Formula; Symmetry; Case; Method; Remark; Result; experiment
ZnWO4; No. 13; Re on the W site (ReW), 1 out of 4; DFT-PBEsol; doubtful: differences from other cells or methods may come from unequal k-meshes, smearings or other settings; largest spin moment on one atom 0.394 μB; -
Mo8Cr4S8AsSe15; No. 156; -; GAM; doubtful: the moment doesn't fit the electron count, so bands are partly filled on this k-mesh; largest spin moment on one atom 2.735 μB; -
B-Ta2O5; C2/c; Ir substituting for Ta, 1 in 8; DFT-HSE06; doubtful: the result may have an error that comes from the set-up or the analysis; largest spin moment on one atom 0.815 μB; -
CaGe2O5; No. 2; C on the O site (CO) (site 4 of 5), 10% C doping; DFT-r2SCAN; doubtful: two programs disagree under PBEsol; largest spin moment on one atom 1.072 μB; -
NiWO4; P2/c; -; PBEsol+SOC; not the ground state; "largest spin moment on one atom 1.527 μB; largest orbital moment on one atom, in size 0.158 μB"; ordered moment 2.25 μB (for Ni, by neutron diffraction, on a single crystal)
CsKAgSb; No. 11; neutral Sb vacancy defect (VSb), 32-atom host supercell; CAM-B3LYP; -; largest spin moment on one atom 0.039 μB; -
NdB3O6; C2/c; (100) surface, 7.9 Å film; BEEF-vdW; -; largest spin moment on one atom 2.846 μB; -
Mg4Zn2CoNiF16; No. 2; -; DFT (LDA); -; largest spin moment on one atom 2.542 μB; -
Sc2IrBiO8; No. 65; -; DFT-r2SCAN; not the ground state; largest spin moment on one atom 0.944 μB; -
AsOF; No. 9; Ge on the As site (GeAs), 1 out of 12; optB86b-vdW; doubtful: differences from other cells or methods may come from unequal k-meshes, smearings or other settings; largest spin moment on one atom 0.366 μB; -
(11-20)-oriented AuCoO2 surface; No. 166; film thickness 12.9 Å; DFT-HSE06; -; largest spin moment on one atom 2.904 μB; -
(1 0 0)-oriented PbFCl-type CeOCl surface; No. 129; film thickness 6.0 Å; DFT-PBEsol; -; "largest spin moment on one atom 0.930 μB; density of states within about 0.2 eV of the Fermi level 2.531 states/eV per atom; spin polarisation near the Fermi level 99.89 %"; -
HoOF; No. 166; -; HSEsol; -; largest spin moment on one atom 3.951 μB; -
(1 1 0)-oriented Cs2AgFeCl6 surface; No. 225; film thickness 14.3 Å; DFT-HSE06; not the ground state; largest spin moment on one atom 4.165 μB; -
(1 1 0)-oriented Ba2PoMnO6 surface; No. 225; film thickness 11.6 Å; DFT-r2SCAN; not the ground state; largest spin moment on one atom 2.645 μB; -
BiTaO4; No. 2; Nb on the Bi site (NbBi) (site 1 of 2), 1 out of 4; DFT-r2SCAN; doubtful: differences from other cells or methods may come from unequal k-meshes, smearings or other settings; largest spin moment on one atom 1.102 μB; -
VPt3S3Se5; No. 8; sheet, number of layers: 1; rVV10; -; largest spin moment on one atom 1.085 μB; -
LiAgGa2S4; I-42m; Zn substituting for Ga, 1 in 8; DFT-PBEsol; -; largest spin moment on one atom 0.061 μB; -
PbMn2Cl6; No. 162; -; EV93; -; largest spin moment on one atom 4.492 μB; -
MgInVCl6; No. 149; -; N12-SX; -; largest spin moment on one atom 1.945 μB; -
(1 0 0)-oriented K3NiO2 surface; No. 136; film thickness 6.0 Å; DFT-r2SCAN; -; largest spin moment on one atom 0.840 μB; -
Mn6ZnGeN2; P4/mmm; -; DFT-HSE06; -; largest spin moment on one atom 3.579 μB; -
Li7TaO6; No. 146; Ge on the Li site (GeLi) (site 1 of 3), 1 out of 14; DFT-PBEsol; doubtful: two programs disagree under PBEsol; largest spin moment on one atom 0.497 μB; -
Ca2IrInN; No. 123; Mn on the Ir site (MnIr), 1 out of 6; DFT-HSE06; -; largest spin moment on one atom 3.520 μB; -
SrV2O5; No. 59; -; vdW-DF2; -; largest spin moment on one atom 0.891 μB; -
zircon-type HoVO4; -; -; TASK; -; largest spin moment on one atom 3.886 μB; -
NbOBrI2; No. 5; neutral O vacancy defect (VO), 30-atom host supercell; optPBE-vdW; doubtful: differences from other cells or methods may come from unequal k-meshes, smearings or other settings; largest spin moment on one atom 0.437 μB; -
(1 1 1)-oriented Cs2MnBr6 surface; No. 225; film thickness 12.2 Å; PBEsol+U; -; largest spin moment on one atom 3.684 μB; -
Cs2UI6; No. 225; -; rMS-RPBEl; -; largest spin moment on one atom 2.137 μB; -
Hf2WIrO8; No. 65; -; DFT-r2SCAN; -; largest spin moment on one atom 0.545 μB; -
Sr3As2; No. 12; Se on the As site (SeAs), 1 out of 14; B1WC; -; largest spin moment on one atom 0.007 μB; -
(1 0 0)-oriented CuNb2O6 surface; No. 2; film thickness 10.9 Å; DFT-r2SCAN; not the ground state; largest spin moment on one atom 0.687 μB; -